Within r2SCAN+U, CoTcCl₆ (R3̄, No. 148) is found to have a V/N of 22 Å3/atom.
Within HSE06, SrP2O6 (Fdd2) is found to have a V/N of 15 Å3/atom. Experimentally, SrP2O6 (P21/c) has a volume of 13.76 Å³/atom (diffraction).
Within r2SCAN+rVV10, LiCrS₂ (I4₁/amd, No. 141) is found to have a V/N of 15 Å3/atom. Experiment gives LiCrS2 (P-3m1) a volume of 15.57 Å³/atom (diffraction).
Within r2SCAN+rVV10, Tl₂BaPbSe₄ (I222, No. 23) is found to have a V/N of 29 Å3/atom.
Within PBE, AgHgF7 (C2/c) is found to have a V/N of 21 Å3/atom.
Ag2CuF4 (P21/c) was studied in PBE, where its V/N equals 15 Å3/atom.
Within r²SCAN, SrCa₂MgSn₂ (I4̄2d, No. 122) is found to have a V/N of 35 Å3/atom.
Within r2SCAN+rVV10, LaAuO (P4/nmm) is found to have a V/N of 20 Å3/atom.
Mn₂O₃(OH) (Pm, No. 6) was studied in r2SCAN+U, where its V/N equals 9 Å3/atom.
Pd3TeSe5 (P21) was studied in r2SCAN+rVV10, where its V/N equals 23 Å3/atom.
Within PBEsol, Li₂MgSiO₄ (I4̄, No. 82) is found to have a V/N of 10 Å3/atom. In the lab, Li2MgSiO4 (P21/c) shows a volume of 10.51 Å³/atom (diffraction).
CaBi₂ (I4₁/amd, No. 141) was studied in r²SCAN, where its V/N equals 31 Å3/atom. When CaBi2 (Cmcm) is measured, the volume is 30.82 Å³/atom (diffraction).
NiB (P6₃/mmc, No. 194) was studied in r²SCAN, where its V/N equals 8 Å3/atom. Experiment gives NiB (Cmcm) a volume of 8.02 Å³/atom (diffraction).
Within r²SCAN, Z-phase CrTaN (P4/nmm) is found to have a V/N of 11 Å3/atom.
Cu₂PO₄ (I4̄2m, No. 121) was studied in vdW-DF3-opt2, where its V/N equals 12 Å3/atom.
Within r²SCAN, YMnB4 (Pbam) is found to have a V/N of 10 Å3/atom.
Within r²SCAN, LaNiIn₂ (Cmcm, No. 63) is found to have a V/N of 23 Å3/atom.
LiGdMgSn (F4̄3m, No. 216) was studied in r²SCAN, where its V/N equals 22 Å3/atom.
Within r2SCAN+rVV10, NaRhCd3 (P-3m1) is found to have a V/N of 22 Å3/atom.
Mn₂Cr₃S₆ (C2/m, No. 12) was studied in r²SCAN, where its V/N equals 18 Å3/atom.
Within r2SCAN+rVV10, NaAg₂BaTe₄ (I4mm, No. 107) is found to have a V/N of 29 Å3/atom.
Y₂Mg₇S₁₀ (Cm, No. 8) was studied in HSE06, where its V/N equals 20 Å3/atom.
V₂Br₅Cl (Fdd2, No. 43) was studied in r2SCAN+U+rVV10, where its V/N equals 27 Å3/atom.
Within r²SCAN, NbO(AsO₄) (P4/n, No. 85) is found to have a V/N of 13 Å3/atom.